Computed values

Y3Sc2InN6 (No. 12), La_Y defect (site 1 of 2), site fraction 1/9 by SevenNet-l3i5+D3(BJ) (machine-learned potential) → ΔE_sub 1.4 eV
BaAl2Te4(101) slab (No. 125), slab thickness = 13.1 Å by PBEsol → surface energy γ 0.5 J m⁻²
NbV2Mo (P4/mmm), (110) surface, 4.3 Å film by optB88-vdW → work function Φ 4.8 eV
NaCl-type NpN by PBEsol → unit-cell parameter a 4.794 angstrom; vs experiment: a = 4.897 Å (300 K)